When WO3 (P4/nmm) (under -1% of biaxial strain in the (001) plane) is calculated with HSE06@PBE, the computed largest energy gap near the Fermi level is 2.213 eV and the computed occupied-unoccupied gap is 2.213 eV. As measured, unstrained WO3 (monoclinic, P21/c) has a band gap of 2.8 eV.
We ran DFT-HSE06 on a Se atom occupying a Br lattice site in VMg2Br6 (P-31m, trigonal) (16.7% Se doping) (remark: doubtful) and found that its computed largest energy gap near the Fermi level is 1.653 eV.
When ordered Cd0.5Hg0.5S (R3m, rhombohedral) is calculated with r2SCAN+rVV10, the computed largest energy gap near the Fermi level is 0.490 eV and the computed occupied-unoccupied gap is 0.490 eV.
When ordered Ge0.1Si0.9 (R3m, rhombohedral) is calculated with HSE06@PBE, the computed largest energy gap near the Fermi level is 1.116 eV and the computed occupied-unoccupied gap is 1.116 eV.
When the neutral N vacancy (next to 1 Ge and 2 Si) in ordered Ge0.5Si2.5N4 (I-4, tetragonal) (28 atoms per supercell) is calculated with PBE+D3, the computed largest energy gap near the Fermi level is 1.154 eV and the computed occupied-unoccupied gap is 0.346 eV.
When lead(II) telluride (PbTe) (I4/mmm, tetragonal) (biaxially strained by +1% in the (001) plane) is calculated with DFT-PBEsol, the computed largest energy gap near the Fermi level is 0.683 eV and the computed occupied-unoccupied gap is 0.683 eV. Experiment gives unstrained PbTe (phase not stated) a band gap of 0.29 eV (300 K, thermal band gap).
We ran PBE+D3(BJ) on demicheleite-(Cl) (bismuth sulfide chloride) and found that its computed largest energy gap near the Fermi level is 1.787 eV and its computed occupied-unoccupied gap is 1.787 eV. Measurements on BiSCl (Pnma) find a band gap of 1.89 eV (experimental value quoted from Springer Materials).
When a Si atom occupying a B lattice site (site 2 of 8) in B12GeC2 (Cm, monoclinic) (1/24 substitution) is calculated with rev-vdW-DF2, the computed largest energy gap near the Fermi level is 1.238 eV and the computed occupied-unoccupied gap is 0.000 eV.
We ran r2SCAN+rVV10 on a neutral C vacancy in CaC2 (I4/mmm) (48-atom cell) (remark: doubtful: the moment doesn't fit the electron count, so bands are partly filled on this k-mesh) and found that its computed largest energy gap near the Fermi level is 1.598 eV and its computed occupied-unoccupied gap is 0.000 eV.
When TaLaBa2O6 (R-3, rhombohedral) is calculated with WC, the computed largest energy gap near the Fermi level is 3.615 eV and the computed occupied-unoccupied gap is 3.615 eV.
When a neutral N vacancy (site 2 of 6) in Ga5AlN6 (Cm) (36-atom cell) is calculated with DFT-PBE (remark: doubtful: the moment doesn't fit the electron count, so bands are partly filled on this k-mesh), the computed largest energy gap near the Fermi level is 2.186 eV and the computed occupied-unoccupied gap is 0.000 eV.
When Sb substituting for Te (site 3 of 4) in WMoTe4 (P-3m1) (1 in 24) is calculated with rVV10, the computed largest energy gap near the Fermi level is 0.450 eV and the computed occupied-unoccupied gap is 0.000 eV.
When a P atom occupying a Se lattice site (site 1 of 4) in SiSSe (P1, triclinic) (8.33% P doping) is calculated with HSE06@PBE, the computed largest energy gap near the Fermi level is 1.649 eV, the computed occupied-unoccupied gap is 1.503 eV, the net μ_spin per cell is 1 μ_B and the maximum site-projected spin moment is 0.262 μ_B.
We ran DFT-PBE on ordered ZnS0.6Se0.4 (Cm, monoclinic) and found that its computed largest energy gap near the Fermi level is 1.544 eV and its computed occupied-unoccupied gap is 1.544 eV.
We ran HSE06@PBE on H6AlO4Cl (C2/c) and found that its computed largest energy gap near the Fermi level is 7.066 eV and its computed occupied-unoccupied gap is 7.066 eV.
When SnHfZn2O6 (R3, rhombohedral) is calculated with DFT-HSE06, the computed largest energy gap near the Fermi level is 4.252 eV and the computed occupied-unoccupied gap is 4.252 eV.